[PET-MAD-S 1.6+D3(BJ) (machine-learned potential)] tetragonal Ga8Sb5As3 in I-4m2: volume = 26 Å³ per atom
[TM] hexagonal CaSb in P63/mmc: volume = 32 Å³ per atom
[GGA-PBEsol] rhombohedral Mn2Ge2STe3 in R3m (remark: not the ground state): volume = 22 Å³ per atom
[GGA-PBEsol] triclinic AlGa3Te6 in P1: volume = 31 Å³ per atom
[GGA-PBEsol] tetragonal LiGeP2 in I-42d: volume = 20 Å³ per atom
[r²SCAN+D4] BeMg3TeS3 in R3m: volume = 22 Å³ per atom
[HSE06+D3(BJ)] Nb2CSe2 in C2/m: volume = 16 Å³ per atom
[SevenNet-0 (machine-learned potential)] hexagonal YZn2 in P-62m: volume = 20 Å³ per atom
[GGA-PBEsol] tetragonal Ti2Cd in I4/mmm: volume = 18 Å³ per atom [measured: volume 18.36 Å³/atom (diffraction)]
[N12] Al3PAsSb in P3m1: volume = 23 Å³ per atom
[MS1] trigonal BaPbWO6 in P312: volume = 17 Å³ per atom
[PET-OMat-S (machine-learned potential)] tetragonal Ru2RhAl3 in P4/mmm: volume = 14 Å³ per atom
[r2SCAN meta-GGA] YSnN2 in R-3m: volume = 15 Å³ per atom
[r2SCAN meta-GGA] cubic HfPtRhIn in F-43m: volume = 17 Å³ per atom
[AM05] tetragonal HfNbCu in P4/nmm: volume = 17 Å³ per atom
[SevenNet-l3i5 (machine-learned potential)] CsTl2TaO4 in Cm: volume = 25 Å³ per atom
[EAM (force field)] orthorhombic Pt4AgTiCu4 in Pmmm, 5 GPa: volume = 13 Å³ per atom
[r²SCAN+SOC] monoclinic CaPbC4N4S4 in C2: volume = 18 Å³ per atom
[PET-OMAD-S+D3(BJ) (machine-learned potential)] rock salt magnesium selenide in Fm-3m: volume = 19 Å³ per atom
[HSE06 hybrid DFT] Hf2RuAu in Fm-3m: volume = 18 Å³ per atom
[PET-OMAD-S (machine-learned potential)] triclinic In2GaAs2Sb in P1: volume = 28 Å³ per atom
[GGA-PBEsol] rhombohedral LaZnPO in R-3m, under uniaxial strain of -1.5% in the [11-20] direction: volume = 18 Å³ per atom
[GGA-PBEsol] triclinic CsSiS3 in P-1, under uniaxial strain of +0.75% in the [100] direction: volume = 27 Å³ per atom
[r2SCAN meta-GGA] Zn7S5Te2 in R3m: volume = 22 Å³ per atom
[vdW-DF-cx] cubic AgPdP in F-43m: volume = 17 Å³ per atom
[HSE06 hybrid DFT] orthorhombic MnFe2 in Cmcm, under biaxial strain of +1.2% in the (100) plane: volume = 10 Å³ per atom
[GGA-PBEsol] B2PSb in R3m: volume = 15 Å³ per atom
[MACE-MPA-0 (machine-learned potential)] Ta4Nb4NiPd3 in I4mm: volume = 17 Å³ per atom
[EAM (force field)] FeSi-type PdAl: volume = 16 Å³ per atom
[r²SCAN+D3(BJ)] monoclinic tin sesquioxide in P21/c, under biaxial strain of -0.75% in the (001) plane: volume = 14 Å³ per atom
[r2SCAN meta-GGA] TaVMoRu in P4mm, +0.5% biaxial strain in the (100) plane: volume = 15 Å³ per atom
[r²SCAN+D3(BJ)] Mg3ZnS4 in R-3m: volume = 17 Å³ per atom